Al4N2AsSb (space group P-4m2, No. 115) (on the lattice of Ga4N2AsSb) was studied in r²SCAN, where its mean nearest-neighbour distance equals 2.147 Å and its ⟨dNN⟩ (Al site, 2-fold coordination) equals 2.017 Å.
Within HSE, IrNiSi (space group P4/nmm) is found to have a theoretical E_gap of 0.0 eV.
Co3Ni4 (space group R3, No. 146) (+4.5% shear strain between [1-100] and [0001]) was studied in GGA-PBEsol, where its DOS near EF (about ±0.2 eV) equals 1.133 states/eV per atom, its spin polarization near EF equals -71.36 %, its largest local magnetic moment (spin contribution) equals 1.635 Bohr magnetons, its energy relative to the unstrained structure equals 7.022 meV/atom and its tangential stress equals 4.807 GPa.
Within GGA-PBEsol, InAlSb2 (space group R3m) (+2% biaxial strain in the (0001) plane, other dimensions held) is found to have a lowest q = 0 optical phonon frequency ν_opt (minus sign if imaginary) of 41.33 cm^-1.
Within MS-PBEl, Ba2IrN6 (space group Fm-3m, No. 225) is found to have a mean atomic volume of 15 Å3/atom.
In4GaPSb4 (space group R3m, No. 160) was studied in r²SCAN, where its elastic stiffness constant C33 equals 93.38 GPa, its elastic stiffness constant C44 equals 21.45 GPa, its VRH Poisson's ratio equals 0.295, its empirical Vickers hardness estimate equals 3.373 GPa, its longitudinal sound speed in the polycrystalline material equals 3.773 km s⁻¹ and its polycrystalline transverse sound velocity equals 2.035 km s⁻¹.
SrAg4Ge3 (space group P4/mmm, No. 123) was studied in r²SCAN, where its mean atomic volume equals 21 Å3/atom.
Within r²SCAN, layered perovskite Sr2RuO4 (space group I4/mmm) (at 5 GPa) is found to have a unit cell dimension a of 3.819 Å, a unit-cell parameter c of 12.68 Å, a ρ of 6.114 g/cc, a mean nearest-neighbour distance of 2.095 Å, a shortest O–neighbor distance in the first coordination shell of 1.909 Å and a longest O–neighbour distance in the first coordination sphere of 2.067 Å. In the lab, Sr2RuO4 (K2NiF4 type, I4/mmm) at ambient pressure shows a = 3.87, c = 12.74 Å and a density of 5.911 g/cm³.
Within LDA, Sc4IrCo (space group P4/mmm, No. 123) (remark: doubtful: it includes the strain energy of another functional's geometry) is found to have an enthalpy of formation of -0.5 eV per atom.
Within r2SCAN+D3(BJ), Hf2SnS5Te (space group P3m1, No. 156) is found to have a theoretical E_gap of 0.0 eV.
Sc4RhLi2Ga (space group R-3m) was studied in r²SCAN, where its mean atomic volume equals 18 Å3/atom.
Nb3Co3Cu4 (space group P3m1, No. 156) was studied in GGA-PBEsol, where its mean atomic volume equals 13 Å3/atom.
Within HSE, Pd3CoPtNi7 (space group Pmm2) (on the lattice of Fe3CoPtNi7) is found to have a DOS near EF (about ±0.4 eV) of 0.350 states/eV per atom, a spin polarization near EF of -38.36 % and a largest local magnetic moment (spin contribution) of 2.295 Bohr magnetons.
MoNi7 (space group Fm-3m, No. 225) (-3% biaxial strain in the (001) plane) was studied in MACE-MPA-0 (machine-learned potential), where its mean atomic volume equals 11 Å3/atom.
Cd2As3I (space group C2/c, No. 15) (+1% biaxial strain in the (010) plane) was studied in HSE06@PBE, where its theoretical E_gap equals 1.3 eV.
TaNiGe (space group P4/nmm, No. 129) was studied in r2SCAN+rVV10 (remark: doubtful: it includes the strain energy of another functional's geometry), where its enthalpy of formation equals -0.4 eV per atom.
HfWSe4 (space group P2/m, No. 10) was studied in rVV10, where its mean atomic volume equals 23 Å3/atom.
trilithium vanadate (space group C2/m, No. 12) (on the lattice of Li3NbO4) was studied in GW (G0W0 from r2SCAN), where its theoretical E_gap equals 2.7 eV. Experiment gives unstrained Li3VO4 (Pmn21) an optical gap of 3.87 eV (single crystal, UV-visible transmission edge).
Within LDA, MgY2Ni4Si3 (space group P-4m2, No. 115) (+1.5% biaxial strain in the (110) plane) is found to have a DOS near EF (about ±0.2 eV) of 0.681 states/eV per atom.
rhombohedral lanthanum aluminium oxide (space group R-3c, No. 167) was studied in DD-PBE0, where its theoretical E_gap equals 5.7 eV. In experiments on it, the band gap is 5.6 eV (single crystal, optical measurement).
Within PET-OMat-S (machine-learned potential), VMo2 (space group P-3m1, No. 164) is found to have an enthalpy of formation of -0.1 eV per atom.
In3GaP2As2 (space group Amm2) was studied in HSE, where its mean atomic volume equals 26 Å3/atom.
Within r²SCAN, molybdenum(VI) sulfide (space group Pnma, No. 62) is found to have a theoretical E_gap of 0.9 eV.
Pb5Si4C3 (space group Pm, No. 6) (at 2 GPa) was studied in GGA-PBEsol, where its theoretical E_gap equals 0.0 eV.